Crystal & Space group & System & Functional & Remark & Result & experimental value \\
\hline
BaPtBiO6 & P312 & +0.5% uniaxial strain along [11-20] & r²SCAN & - & lattice parameter a 5.441 angstrom; unit-cell parameter c 5.755 angstrom; mass density 7.145 g/cm3; average nearest-neighbor distance 2.069 angstrom; smallest first-neighbour distance of barium 2.684 angstrom; longest Ba–X distance (X = first-shell neighbor) 2.689 angstrom & - \\
PbTe & P63/mmc & +2.4% biaxial strain in the (11-20) plane, other dimensions held & HSE & - & calculated smallest direct gap 0.672 eV & unstrained PbTe (rocksalt, Fm-3m): smallest direct gap = 0.32 eV (300 K, direct) \\
Zn4SeS2Te & Cm, #8 & +3.6% uniaxial strain along [100], other dimensions held & GGA-PBEsol & - & minimum optical phonon frequency ω_min at the Γ point (imaginary modes negative) 52.00 cm^-1 & - \\
AlMg2NaS4 & I-42m, #121 & +2.4% biaxial strain in the (100) plane, other dimensions held & r2SCAN+D3(BJ) & - & low-frequency dielectric constant 6.6 & - \\
Be4ZrTi & Immm & -1% biaxial strain in the (001) plane & r²SCAN & - & cell volume per atom 12.3 Å^3/atom & - \\
HgKTlTe & F-43m, #216 & - & MS-B86bl & - & calculated VBM–CBM gap 1.39 eV & - \\
FeMg3O4 & Pm-3m, #221 & - & r²SCAN & not the ground state & lattice parameter a 4.232 angstrom; mass density 4.223 g/cm3; average nearest-neighbor distance 2.116 angstrom & - \\
Pb4MgSe5 & C2/m, #12 & - & PBE0 & - & calculated smallest direct gap 1.879 eV & - \\
AuSr2As & Fm-3m, #225 & - & optB88-vdW & - & calculated smallest direct gap 0.833 eV & - \\
K2NiF4-type Ca2SiO4 & I4/mmm & +1% biaxial strain in the (100) plane & HSE & - & minimum optical phonon frequency ω_min at the Γ point (imaginary modes negative) 192.2 cm^-1 & - \\
ordered Hg0.75Zn0.25Se & R3m, #160 & -1% biaxial strain in the (11-20) plane & GGA-PBEsol & without LO-TO splitting & ω_max(Γ) 217 cm^-1 & - \\
Cd3Mg2S3Te2 & R3m, #160 & - & GGA-PBEsol & - & calculated VBM–CBM gap 0.15 eV & - \\
PdRb2SSe & Imm2, #44 & - & r²SCAN & doubtful & directional harmonic mean hole mass ⟨1/m_h*⟩⁻¹ 1.211 m_0 & - \\
SnAuRuTi & I-4m2, #119 & - & HSE & - & calculated VBM–CBM gap 0.00 eV & - \\
Heusler GaNi2V & - & - & LDA & - & enthalpy of formation -0.33 eV per atom & - \\
B4N3P & Cm, #8 & - & HSE & - & calculated VBM–CBM gap 1.73 eV & - \\
ScNiAs & F-43m & - & LDA & - & calculated VBM–CBM gap 0.51 eV & - \\
La6P2Se3S & C2, #5 & - & r²SCAN & - & average distance d_avg from Se to the 6 nearest atoms 3.071 angstrom; average distance d_avg from S to the 6 nearest atoms 3.007 angstrom & - \\
CuAgInPd & P4mm, #99 & - & GGA-PBEsol & without LO-TO splitting & ω_max(Γ) 176 cm^-1 & - \\
TiBa2GeO6 & Fm-3m, #225 & - & LDA & doubtful & average electron effective mass 0.75 m_0 & - \\
alpha-N & Pa-3 & at 1.5 GPa & HSE06+D3 & - & calculated smallest direct gap 9.272 eV & N2 (Pa-3): optical gap = 8.5 eV (film, 6 K, VUV absorption) \\
WTe2O8 & P-3m1, #164 & - & r²SCAN & doubtful: it includes the strain energy of another functional's geometry & enthalpy of formation -1.09 eV per atom & - \\
AlCoIrZr & F-43m, #216 & -1.2% biaxial strain in the (001) plane & r²SCAN & - & mass density 10.27 g/cm3; average nearest-neighbor distance 2.687 angstrom; smallest first-neighbour distance of iridium 2.687 angstrom; longest Ir–X distance (X = first-shell neighbor) 2.687 angstrom; (001) out-of-plane strain 1.293 % & - \\
Zn4Mg3Se7 & R3, #146 & - & GGA-PBEsol & - & elastic stiffness c13 36.86 GPa; elastic stiffness c33 96.92 GPa; elastic stiffness c44 18.43 GPa; Poisson's ratio (Voigt–Reuss–Hill average) 0.334; polycrystalline longitudinal sound velocity 4.394 km s⁻¹; polycrystalline transverse sound velocity 2.195 km s⁻¹ & - \\